Computed values

| Crystal | Space group | expt. | Theory | Atomic volume [Å3/atom] |
|---|---|---|---|---|
| AcBeUN3 | P2_1/m | - | r2SCAN | 15.1 |
| RhZn13 | C2/m | - | r2SCAN | 14.2 |
| Kurrol's salt (sodium metaphosphate) | P2_1/c | volume 13.12 Å³/atom (diffraction) | r2SCAN | 12.8 |
| C12H13CdCl2N5 | P-1 | - | r2SCAN+rVV10 | 10.5 |
| TaNb5W4 | P4/mmm | - | r2SCAN | 17.0 |
| XeF3 | P2_1/c | - | r2SCAN+rVV10 | 17.7 |
| Sn2GeS4 | Cm | - | r2SCAN+rVV10 | 26.8 |
| NaRuF5 | C2/c | - | r2SCAN | 14.7 |
| LiCrO2 | Fd-3m | LiCrO2 (R-3m): volume 8.76 Å³/atom (diffraction) | r2SCAN+U | 8.7 |
| FrBiTe2 | R-3m | - | r2SCAN+rVV10 | 41.2 |
| La4RhAsTe2 | P2/m | - | r2SCAN+rVV10 | 31.1 |
| TiSnF6 | C2/c | - | r2SCAN | 14.7 |
| Rh3S4 | Fd-3m | - | r2SCAN | 16.9 |
| Sr6Au2N | P2_1/c | - | r2SCAN | 33.8 |
| Cs3Nd2ScTe6 | C2/m | - | r2SCAN+rVV10 | 39.2 |
| Mn3NiRh2As3 | Amm2 | - | r2SCAN | 14.6 |